HSE06 predicts that PdAu2F5 (C2/m) (remark: doubtful: the k-mesh, or the interpolation on it, may be too coarse) has a N(E) within ~0.2 eV of EF of 0.034 states/eV per atom.

HSE06+D3 gives C8H10 (Pbca, #61) (-3% biaxial strain in the (100) plane) (remark: doubtful: two programs disagree under rVV10) an average volume per atom of 9.2 A^3/atom. Experiment gives unstrained C8H10 (Pbca) a volume of 9.77 Å³/atom (150 K, diffraction).

r²SCAN gives B5N4P (I-4m2) a ρ_calc of 3.389 g/cm^3, an average nearest-neighbor distance of 1.630 Å, an a of 2.689 Å, a lattice parameter c of 19.11 Å and an average distance from the B site to its first coordination shell of 1.606 Å.

PBEsol gives Sc2Ti2BiSb (I4mm, #107) an average volume per atom of 20.8 A^3/atom.

PET-OMat-S (machine-learned potential) gives Hf3Cr5 (Cmmm, #65) an E_f of 0.20 eV per atom.

TASK predicts that Ca3Ga2O6 (I4/mmm, #139) (-1% uniaxial strain along [100]) has an onset energy of strong light absorption (abs. coeff. 10/μm) of 6.016 eV, an optical reflectance for 589 nm light of 8.169 %, an optical constant n at 589 nm of 1.800, a k at 589 nm of 0.000, an optical constant n at 193 nm of 2.064 and a k at 193 nm of 0.186.

r²SCAN gives La2Ni4InSi3 (P-4m2) an average volume per atom of 17.1 A^3/atom.

HSE06+D3 predicts that LaFCl2 (P63/mmc) (+1.6% biaxial strain in the (0001) plane) has an average volume per atom of 25.0 A^3/atom.

rVV10 predicts that C4H12Si (Pnma, #62) (at 4 GPa) has an average volume per atom of 7.2 A^3/atom.

r²SCAN gives Zr2Ti2BiSb (I4mm, #107) a calculated band-gap energy of 0.00 eV.

GAM gives LaLuCu2O4 (P-3m1, #164) a bulk modulus K of 102 GPa.

HSE06 gives SrMgIn2Ga2 (P-3m1, #164) a calculated band-gap energy of 0.00 eV.